Calculated properties

Crystal; Symmetry; System; Method; Remark; Result; expt.
pyrochlore gadolinium zirconate; -; -; PBE+U; -; ΔHf -3.9 eV/atom; -
Eu5Sn2P6; Pbam; -; PBE+U; -; "cell parameter a 12.14 Å; b lattice parameter 13.73 Å; length of lattice vector c 4.135 Å"; -
ideal β-cristobalite GeO2; Fd-3m; -; LAK; -; calculated minimum direct energy gap 3.835 eV; GeO2 (rutile, P42/mnm): band gap = 4.68 eV (10 K, optical absorption)
Ga4TeSeS2; P3m1; -; HSEsol; -; calculated minimum direct energy gap 0.991 eV; -
ordered Ge2.5Si0.5N4; Pm; -1% isotropic strain within the (100) plane; PBEsol; -; "cell parameter a 8.004 Å; b lattice parameter 3.024 Å; length of lattice vector c 7.908 Å; density 5.014 g/cm³; average nearest-neighbor distance 1.800 Å; minimum first-shell distance around N 1.734 Å"; -
WHfCN; P4/mmm; on the lattice of TiHfCN; revPBE; -; calculated Eg 0.0 eV; -
L12 Pd3Fe; Pm-3m; +1.2% biaxial strain in the (001) plane; PBE; -; net magnetic moment μ 1.1 μB/atom; unstrained Pd3Fe (Cu3Au type, Pm-3m): saturation moment per atom = 1.1 μB (polycrystal, atomically ordered, extrapolated to 0 K, magnetisation)
YTaCu2Si4; P4mm; (110)-plane biaxial strain: +2.4%, cell clamped out of plane; PBEsol; -; calculated Eg 0.0 eV; -
silica (SiO2); P6_222; +0.5% [0001] uniaxial strain; PBE; -; "cell parameter a 5.097 Å; length of lattice vector c 5.616 Å; density 2.369 g/cm³; average nearest-neighbor distance 1.623 Å; minimum first-shell distance around O 1.623 Å; longest center-to-vertex distance in the O coordination polyhedron 1.623 Å"; "unstrained SiO2 (β-quartz, P6222): density = 2533 kg/m³ (high-temperature phase); unstrained SiO2 (β-quartz, P6422): a = 4.99, c = 5.45 Å (high-temperature form)"
nickel carbonate (NiCO3); R-3c; +2% axial strain along [11-20] at fixed cross-section; PBEsol; -; calculated minimum direct energy gap 1.437 eV; -
Ba2BiTaO6; Pmm2; -; PBEsol; doubtful; harmonic mean of the directional hole effective masses 1.056 m0; -
Co2NiSi6; P-3m1; +5.4% shear strain between [1-100] and [11-20]; PET-OMat-S (machine-learned potential); -; "strain-induced change in total energy 7.160 meV/atom; shear stress component 3.292 GPa"; -
orthorhombic SiS2; Ibam; -; PBE+D3(BJ); -; static relative permittivity 5; -
rutile HfO2; P42/mnm; -; PBE0@PBE; -; calculated minimum direct energy gap 6.501 eV; HfO2 (monoclinic, P21/c): smallest direct gap = 5.61 eV (powder, 300 K, diffuse reflectance)
Li3Al2Bi2; C2/m; -; LAK; -; calculated Eg 0.0 eV; -
W5Ta; Cmmm; -; EAM (force field); -; V/N 16 Å3/atom; -
titanium orthosilicate (TiSiO4); Cmmm; +1.5% isotropic strain within the (001) plane; PBEsol; without LO-TO splitting; highest-frequency Γ mode without LO–TO splitting 820 cm⁻¹; -
Li2Ag; P6/mmm; -; PBEsol; -; calculated Eg 0.0 eV; -
Tl4AsF; R-3m; -; PBE; doubtful; electronic DOS in a window of about ±0.2 eV centered on the Fermi energy 0.370 states/eV per atom; -
Sr2HfFeO6; Fm-3m; no spin; HSEsol; -; calculated Eg 0.0 eV; -
CdZnS2; R3m; -; mBJ; -; calculated minimum direct energy gap 2.820 eV; -
pyrochlore cadmium pyrotantalate; -; +1% [110] uniaxial strain; HSE06@PBE; -; calculated minimum direct energy gap 4.062 eV; -
InGaAl2P4; Pm; Pm chemical order, 62% hetero-pairs; LDA; -; V/N 21 Å3/atom; -
Ga4PAs3; P-4m2; on the lattice of Al4PAs3; PBEsol; -; frequency of the lowest Γ-point optical mode (negative values denote imaginary frequencies) 68.73 cm⁻¹; -
cadmium fluoride (CdF2); -; 2D sheet, uniaxial strain εxx = +3.2%, x ∥ shortest lattice vector; PBE+D3; -; electron affinity (EA) 5.0 eV; -
wurtzite cadmium selenide; P6_3mc; -; PBE; -; V/N 30 Å3/atom; volume = 28.05 Å³/atom (diffraction)
InCu3O2; Cmme; -; PBE; -; electronic DOS in a window of about ±0.4 eV centered on the Fermi energy 0.221 states/eV per atom; -
HfTi2NbN4; P4mm; -0.75% biaxial strain in the (100) plane; PBEsol; -; "length of lattice vector c 8.602 Å; density 8.697 g/cm³; average nearest-neighbor distance 2.094 Å; minimum first-shell distance around Ti 2.015 Å; longest center-to-vertex distance in the Ti coordination polyhedron 2.185 Å; strain along the (100) plane normal 0.549 %"; -
Y3AlN4; R-3m; -; PBEsol; -; calculated Eg 0.2 eV; -
Si5C3Ge2; R3m; -; LDA; -; electronic DOS in a window of about ±0.2 eV centered on the Fermi energy 0.210 states/eV per atom; -
MnFeBr6; R3; -; LDA; -; net magnetic moment μ 0.1 μB/atom; -
ordered Sn0.5Si0.5O2; C2; -; MS2; -; calculated minimum direct energy gap 3.269 eV; -